Calculated properties

With PET-OMat-S (machine-learned potential), we obtain for AuCdSn2 [P-3m1] (+3% biaxial strain in the (10-10) plane, other dimensions held) an elastic strain energy of 13.00 meV atom⁻¹ and an average in-plane stress (tensile positive) of 2.407 GPa.

With MS2, we obtain for In3Ga3Sb2As4 [Pm] a calculated electronic band gap of 0.0 eV.

With HSE06@PBE, we obtain for lutetium orthotantalate (LuTaO4) [P-4m2] (at p = 15 GPa) a calculated electronic band gap of 4.4 eV.

With vdW-DF-C09, we obtain for Pb2NbTiO6 [R3m] a N(E) within ~0.2 eV of EF of 0.267 states/eV per atom.

With PBE, we obtain for GeHfO4 [Cmmm] a hole effective mass (harmonic mean over directions) of 1.753 m_0.

Calculations on Al2SbAs [Pmn21] with MACE-MPA-0 (machine-learned potential) yield a GH of 28.24 GPa, a polycrystalline Young's modulus (Hill) of 73.54 GPa, a Poisson's ratio from the Hill-averaged bulk and shear moduli of 0.302, an empirically estimated Vickers hardness of 4.264 GPa, a polycrystalline longitudinal elastic wave velocity vl of 5.019 km s⁻¹ and a polycrystalline transverse sound velocity of 2.672 km s⁻¹.

When unstrained SiO2 (P6222) is measured, the volume is 13.23 Å³/atom (diffraction). Calculations on high quartz (silicon(IV) oxide) (+1% [1-100] uniaxial strain) with PBE yield an average volume per atom of 14 Å3/atom.

With r2SCAN, we obtain for VHfSSe3 [P3m1] (in the ferromagnetic phase) a N(E) within ~0.4 eV of EF of 0.348 states/eV per atom, a spin polarization near the Fermi level of 72.72 % and a highest spin magnetic moment among all atomic sites of 1.384 μ_B.

With PBEsol, we obtain for Co2Mn [I4/mcm] an enthalpy of formation of 0.3 eV atom⁻¹.

Calculations on NaLaZr2O6 [Imm2] with HSE06@PBE yield a calculated direct band gap of 5.829 eV.

Calculations on LiPF4 [P-43m] with GW (G₀W₀@PBE) yield a calculated direct band gap of 6.466 eV.

With SevenNet-0 (machine-learned potential), we obtain for K2CrF4 [Fmmm] (remark: not the ground state) an average volume per atom of 18 Å3/atom.

With GFN1-xTB (tight binding), we obtain for cubic indium monophosphide [F-43m] (-1.5% (001) biaxial strain) an elastic strain energy of 2.965 meV atom⁻¹ and an average in-plane stress (tensile positive) of -1.205 GPa.

Calculations on In2AsP [P-4m2] (-2.4% (001) biaxial strain) with r2SCAN yield an elastic strain energy of 8.833 meV atom⁻¹ and an average in-plane stress (tensile positive) of -2.232 GPa.

Calculations on C15 CaPd2 [Fd-3m] with RPBE yield an average volume per atom of 20 Å3/atom.

Calculations on K6BiSbO8 [P2] with PBE yield a hole effective mass (harmonic mean over directions) of 4.572 m_0.